| Formula | Symmetry | Case | measured | Method | Volume [Å³/atom] |
|---|---|---|---|---|---|
| IrRuO4 | Cmmm, orthorhombic | -1.5% (100) biaxial strain | - | MACE-MPA-0 (machine-learned potential) | 10.8 |
| GaSb | - | +0.8% (110) biaxial strain | - | LDA | 28.1 |
| TaAlSn2O6 | P4/mmm, tetragonal | - | - | PET-OMat-S (machine-learned potential) | 12.3 |
| Si5Ge7 | Cm, monoclinic | - | - | GFN1-xTB (tight binding) | 23.2 |
| GaAlNSb | Pm | - | - | GGA-PBE | 18.8 |
| 4H-Ge | P63/mmc | +1% biaxial strain in the (0001) plane | unstrained Ge (Fd-3m): volume = 22.64 Å³/atom (298 K, diffraction) | Tersoff (force field) | 23.0 |
| 1T-TiSe2 | P-3m1, trigonal | +0.5% (0001) biaxial strain | unstrained TiSe2 (P-3m1): volume = 21.80 Å³/atom (diffraction) | PBE+D3(BJ) | 20.6 |
| PtHfS4 | P2/m, monoclinic | +0.8% (100) biaxial strain | - | PBE+D3(BJ) | 19.9 |
| Co3CdMg2O6 | P3m1, trigonal | - | - | CHGNet 0.3.0 (machine-learned potential) | 10.4 |
| InSc2YN4 | P2/m, monoclinic | -1% axial strain in the [001] direction | - | PET-MAD-S 1.6 (machine-learned potential) | 12.4 |
| VYSe4 | P-6m2, hexagonal | - | - | PBE+D3(BJ) | 22.8 |
| ordered In0.5Al0.5N | Pmc21, orthorhombic | - | - | PET-OMat-S (machine-learned potential) | 13.1 |
| ordered Ge0.5Si1.5C3 | Cm, monoclinic | -2.4% (010) biaxial strain | - | r²SCAN | 9.5 |
| CsCl-type AgLi | Pm-3m, cubic | - | volume = 15.90 Å³/atom (diffraction) | revPBE+D3(BJ) | 13.9 |
| ordered PbTe0.5S0.5 | R-3m, rhombohedral | - | - | PET-OMat-S (machine-learned potential) | 31.0 |
| Ru2Si | P63/mmc, hexagonal | - | - | SevenNet-0 (machine-learned potential) | 13.4 |
| GeSi5 | Imm2 | +3% uniaxial strain along [001] | - | revPBE | 21.6 |
| B12PbSn | P4/mmm | - | - | PET-MAD-S 1.6 (machine-learned potential) | 10.4 |
| GaInAg2S4 | I-4, tetragonal | - | - | GGA-PBEsol | 22.4 |
| CuNaH2O2 | P-4m2, tetragonal | - | - | GGA-PBE | 10.3 |
| Fe2CrO4 | Imma | - | - | r²SCAN | 10.4 |
| Ti4O5 | I4/m, tetragonal | at p = 3 GPa | - | PET-OMAD-S (machine-learned potential) | 9.7 |
| TiSiO4 | Cmmm, orthorhombic | +1.5% (010) biaxial strain | - | rigid-ion Morse (force field) | 9.6 |
| BiNa2SbO6 | R3, rhombohedral | - | - | GGA-PBE | 14.4 |